Simulation summary

Calculations on the Se_O defect (4-fold site) in M'-type yttrium tantalate (3.12% Se) with HSE06 yield a calculated widest gap near the Fermi level of 4.637 eV and a calculated gap between filled and empty levels of 4.637 eV. Experimentally, YTaO4 (P2/c) has an optical gap of 5.1 eV (at an unstated temperature, from absorption and luminescence, on a powder).

Calculations on HfAlC2 (P4/mmm) with PBEsol yield an elastic constant C13 of 112.0 GPa, an elastic constant C33 of 360.8 GPa, an elastic constant C44 of 86.16 GPa, a Poisson's ratio (Hill average) of 0.269, a longitudinal speed of sound in a polycrystal of 6.500 km/s and a transverse speed of sound in a polycrystal of 3.654 km/s.

With PET-MAD-S 1.6 (machine-learned potential), we obtain for the V_Sc[0] defect (site 3 of 3) in Sc5PS4 (No. 71) (30-atom cell, from the pure elements) a formation energy of 2.17 eV.

With r²SCAN+SOC, we obtain for AlCuPt2(100) (No. 139) (4.0 Å film) a surface energy of 2.00 J/m2.

With HISS, we obtain for BiCa2F(001) (No. 14) (10.3 Å film) (remark: doubtful: it includes the strain energy of another functional's geometry) a surface energy of 0.34 J/m2.

With HSE06, we obtain for Al4NiYGe2(11-20) (No. 166) (8.1 Å film) a work function of 4.21 eV.

Calculations on the (110) surface of Hf2CN (P4/nmm) (11.4 Å film) with r²SCAN+SOC yield a work function of 2.74 eV.

Calculations on the Cu_Co defect (site 3 of 4) in Co9MoTa2 (No. 123) (1 in 36) with SevenNet-0 (machine-learned potential) yield a substitution energy of 0.67 eV.

Calculations on a two-dimensional crystal of ZnS2C2O6F6 (No. 148) (2 layers) with HSE06+D3 yield a mean electron effective mass of 1.13 m_e.

Calculations on the Na_Ca defect in a sheet of CaFAt (1 in 8) with GAM (remark: doubtful) yield a work function of 5.59 eV.

Calculations on the Li_i[0] defect in BiCa4Te2I (No. 139) (32-atom cell) with r²SCAN yield a calculated widest gap near the Fermi level of 1.260 eV and a calculated gap between filled and empty levels of 0.000 eV.

With r²SCAN, we obtain for the Pd_Sn[0] defect (site 5 of 5) in Sn5Cu4Au2Pd (No. 156) (36-atom cell) a mean outward shift of the defect site's first shell of neighbours of -0.040 Å and a largest shift of a host atom of 0.167 Å.

With HSE06, we obtain for the As_Si defect in Ge7Si (No. 11) (1 in 6) a calculated widest gap near the Fermi level of 0.323 eV and a calculated gap between filled and empty levels of 0.000 eV.

With MACE-MPA-0 (machine-learned potential), we obtain for the O_N defect (site 2 of 2) in CdSiN2 (No. 33) (1 in 16) a substitution energy of -2.43 eV.

Calculations on Pb4CdS3Se2 (R3m) with PBEsol yield a lowest optical phonon at the zone centre (negative if imaginary) of 34.95 cm⁻¹.

Calculations on the (11-20) surface of BaLaTe2 (R-3m) (11.6 Å film) with r²SCAN yield a work function of 2.31 eV.

Calculations on CoRb2F6 (No. 225) with rSCAN (remark: doubtful: it includes the strain energy of another functional's geometry) yield a formation energy of -2.48 eV/atom.

Calculations on the (101) surface of Ca3Al2O6 (I4/mmm) (7.2 Å film) with PBEsol yield a surface energy of 0.99 J/m2.

With r²SCAN, we obtain for Ru2GdB2(010) (No. 70) (4.4 Å film) a net magnetic moment of 1.43 μB/atom.

Calculations on the V_Sn[0] defect (6-fold site) in Sn3Ag2La2 (No. 11) (28-atom cell) with LDA yield a density of states within about 0.4 eV of the Fermi level of 0.373 states/eV per atom.

Calculations on a two-dimensional crystal of InSiTe3 (No. 12) (2 layers) with HISS yield an ionization energy of 5.89 eV.

With HSE06, we obtain for Mn9SiGe2 (P-3m1) (remark: doubtful: the cell isn't fully relaxed) a calculated band gap of 0.00 eV.

Calculations on TaMoRhCo (Fmmm) with PBEsol yield a mean distance from Ta to its 12 nearest neighbours of 2.715 Å.

With PBEsol+DMFT, we obtain for the Pd_Sn defect in NiAs-type CuSn (No. 194) (1 in 16) a largest lasting moment of a d shell in the paramagnet of 0.011 μB and a largest instantaneous moment of a d shell of 0.622 μB.

With mBEEF, we obtain for a (110)-cut slab of IrSr2 (about 8 Å thick, with Rh for the outermost Ir) a density of states within about 0.2 eV of the Fermi level of 0.789 states/eV per atom.

With HSE06, we obtain for aluminum antimonide(100) (No. 136) (18.7 Å film) an ionization energy of 5.49 eV. Experimentally, AlSb (phase not stated) has an ionisation energy of 5.22 eV (photothreshold).

Calculations on Ti2Zr2C3 (No. 12) with vdW-DF3-opt1 (remark: doubtful: it includes the strain energy of another functional's geometry) yield a formation energy of -0.91 eV/atom.

Calculations on W3VN4 (No. 25) with r²SCAN yield a lattice constant a of 2.839 Å, a lattice constant b of 5.619 Å and a lattice constant c of 4.912 Å.

Calculations on a neutral Ge vacancy in Hf2SnGeO8 (Pmmm) (48-atom cell, from the pure elements) with AM05 (remark: doubtful: it includes the strain energy of another functional's geometry) yield a formation energy of 10.82 eV.

Calculations on the (100) surface of BaPd2InGe (P4/nmm) (6.7 Å film) with LDA yield a work function of 3.29 eV.

Calculations on the V_Ti[0] defect (site 1 of 2) in AlGaTi4N2 (No. 187) (32-atom cell) with r²SCAN yield a density of states within about 0.4 eV of the Fermi level of 0.403 states/eV per atom.

With r²SCAN, we obtain for the V_Ge[0] defect in GaFe3Ge2 (No. 191) (36-atom cell, from the pure elements) a formation energy of 2.25 eV.